DFT results

revTPSS gives Mg5PdGa (P4/mmm) a density of states within about 0.2 eV of the Fermi level of 0.323 states/eV per atom.
PBEsol predicts that MoTaC$_{2}$ (No. 194) has a density of states within about 0.2 eV of the Fermi level of 0.447 states/eV per atom, a shear modulus (Hill average) of 212.9 GPa, a Young's modulus (Hill average) of 529.0 GPa, an elastic constant C11 of 570.1 GPa, an elastic constant C12 of 199.1 GPa and an elastic constant C13 of 191.0 GPa.
AM05 gives Cd3BeN2O (P4/mmm) (on the lattice of Ca3BeN2O) a density of states within about 0.2 eV of the Fermi level of 0.107 states/eV per atom.
HSE06 predicts that Ga$_{2}$Al$_{2}$N$_{3}$As (No. 156) (+1% biaxial strain in the (0001) plane) has a density of states within about 0.2 eV of the Fermi level of 0.053 states/eV per atom, an energy relative to the unstrained cell of 2.463 meV/atom and a mean in-plane stress, positive in tension of 2.927 GPa.
AM05 predicts that Ca$_{2}$RuNi$_{2}$ (No. 71) has a density of states within about 0.2 eV of the Fermi level of 0.947 states/eV per atom.
PBEsol predicts that tetragonal VIr (+1% biaxial strain in the (100) plane) has a density of states within about 0.2 eV of the Fermi level of 1.099 states/eV per atom, a mean Fermi velocity of 4.477 10⁵ m/s, an energy relative to the unstrained cell of 4.990 meV/atom and a mean in-plane stress, positive in tension of 5.828 GPa.
WC predicts that Nb$_{4}$PdAg (No. 65) (on the lattice of Zr4PdAg) has a density of states within about 0.2 eV of the Fermi level of 1.878 states/eV per atom.
optB88-vdW gives TaRu$_{2}$RhAl$_{2}$ (No. 99) a density of states within about 0.2 eV of the Fermi level of 0.498 states/eV per atom.
PBEsol gives Zr$_{4}$GaN$_{3}$ (No. 221) a density of states within about 0.2 eV of the Fermi level of 0.361 states/eV per atom, a shear modulus (Hill average) of 112.8 GPa, a Young's modulus (Hill average) of 284.8 GPa, an elastic constant C11 of 424.1 GPa, an elastic constant C12 of 87.00 GPa and an elastic constant C44 of 85.81 GPa.
LDA predicts that gamma′-Ni3Al (Pm-3m) (+1.6% biaxial strain in the (001) plane) (remark: doubtful: the smearing may have much effect on the result) has a density of states within about 0.2 eV of the Fermi level of 1.166 states/eV per atom, a mean Fermi velocity of 2.106 10⁵ m/s and a largest spin moment on one atom of 0.000 μB. In experiments on unstrained Ni3Al (cubic Cu3Au type (L1_2), Pm-3m), the ordered moment is 0.075 μB (for Ni, magnetisation).
PBEsol gives V4W (R-3m) a density of states within about 0.2 eV of the Fermi level of 1.388 states/eV per atom, a shear modulus (Hill average) of 53.32 GPa, a Young's modulus (Hill average) of 148.0 GPa, an elastic constant C11 of 284.9 GPa, an elastic constant C12 of 182.8 GPa and an elastic constant C13 of 189.3 GPa.
r2SCAN+SOC predicts that Mg$_{3}$PtZn$_{2}$ (No. 123) has a density of states within about 0.2 eV of the Fermi level of 0.266 states/eV per atom.
PBEsol gives Pb$_{2}$CaSbBr$_{2}$Cl (No. 123) a density of states within about 0.2 eV of the Fermi level of 0.131 states/eV per atom, a shear modulus (Hill average) of 14.00 GPa, a Young's modulus (Hill average) of 37.11 GPa, an elastic constant C11 of 84.92 GPa, an elastic constant C12 of 14.43 GPa and an elastic constant C13 of 10.96 GPa.
HSE06 predicts that Hf$_{2}$VMo$_{2}$ (No. 166) has a density of states within about 0.2 eV of the Fermi level of 0.723 states/eV per atom.
mBEEF predicts that AgAl (No. 99) has a density of states within about 0.2 eV of the Fermi level of 0.319 states/eV per atom.
PBEsol gives nickel germanide (No. 194) a density of states within about 0.2 eV of the Fermi level of 0.477 states/eV per atom and a mean Fermi velocity of 6.884 10⁵ m/s.
LDA predicts that IrPtNiSi$_{3}$ (No. 160) has a density of states within about 0.2 eV of the Fermi level of 0.486 states/eV per atom.
HSE03 predicts that Ta$_{3}$B$_{4}$ (No. 71) has a density of states within about 0.2 eV of the Fermi level of 0.240 states/eV per atom.
rSCAN predicts that SrCuNiP$_{2}$ (No. 119) has a density of states within about 0.2 eV of the Fermi level of 0.299 states/eV per atom.
optB88-vdW predicts that Ta$_{2}$VB$_{4}$ (No. 71) has a density of states within about 0.2 eV of the Fermi level of 0.364 states/eV per atom.
HISS gives Hf$_{4}$AuSiC$_{2}$ (No. 187) a density of states within about 0.2 eV of the Fermi level of 0.369 states/eV per atom.
r2SCAN predicts that TaTiC$_{2}$ (No. 123) has a density of states within about 0.2 eV of the Fermi level of 0.282 states/eV per atom, a mean Fermi velocity of 7.263 10⁵ m/s, a Drude plasma energy (mean over directions) of 6.390 eV, a Drude plasma energy (in the basal plane) of 6.391 eV, a Drude plasma energy (along c) of 6.389 eV and a resistivity times mean free path, ρλ (mean over directions) of 9.524 10⁻¹⁶ Ω m².
r2SCAN predicts that SnPbSi$_{2}$Te$_{6}$ (No. 149) has a density of states within about 0.2 eV of the Fermi level of 0.269 states/eV per atom.
rSCAN gives Mg$_{3}$Y$_{4}$Al (No. 123) a density of states within about 0.2 eV of the Fermi level of 0.871 states/eV per atom.